Computed values

Calculations on triclinic Bi2BrO8Si3 (P1) (distant pair) with PET-OMAD-S (machine-learned potential) yield an interaction energy of the pair (negative for attraction) of -1.960 eV.
Calculations on an ultrathin sheet of orthorhombic HfS4Sn (Pmc21) (3-layer-thick film) with rVV10 yield an ionization energy of 6.62 eV.
With rMS-RPBEl, we obtain for indium at the silver position in cubic AgCu2 (Fd-3m) (1 out of 8) a density of states within about 0.4 eV of the Fermi level of 0.327 states/eV per atom.
With HSE, we obtain for the (110) surface of Nb5Mo4Co (P4/mmm) (9.0 Å film) a net moment of 0.19 μB/atom.
With r²SCAN, we obtain for NbCuSn (Pnma) a density of states within about 0.4 eV of the Fermi level of 0.285 states/eV per atom.
With r²SCAN, we obtain for cubic GeMn4Rh4Ru4Si3 (P-43m) (remark: doubtful: it includes the strain energy of another functional's geometry) an energy of mixing from MnRuRhGe and MnRuRhSi in the F-43m structure of 0.612 meV/atom.
With vdW-DF2, we obtain for a sheet of Sb3AsS6 (Pmc21) (2 layers) (remark: doubtful) an ionization energy of 6.16 eV.
With GGA-PBEsol, we obtain for niobium at the copper position in cubic Cu3N (Pm-3m) (1 out of 24) (remark: doubtful) a substitution energy of 0.82 eV.
With sX-LDA, we obtain for antimony at the oxygen position in orthorhombic N2OSi2 (Cmc21) (x_Sb = 25%) a calculated widest gap near the Fermi level of 2.267 eV, a calculated gap between filled and empty levels of 0.930 eV, a net spin moment of the cell of 1 μB and a largest spin moment on one atom of 0.632 μB.
With HSE, we obtain for K2NiF4-type Ca2O4Si (I4/mmm) a volume of 10.6 Å³/atom. Measurements on Ca2O4Si (P21/c) find a volume of 12.32 Å³/atom (diffraction).
Calculations on triclinic HfS2SeSn2Te3 (P1) with HISS yield a density of states within about 0.4 eV of the Fermi level of 0.251 states/eV per atom.
Calculations on the neutral hydrogen interstitial in orthorhombic In3N7Sc4 (Imm2) (vs. pure elements, 28 atoms/cell) with PET-OMat-S (machine-learned potential) yield a defect formation energy of 1.04 eV.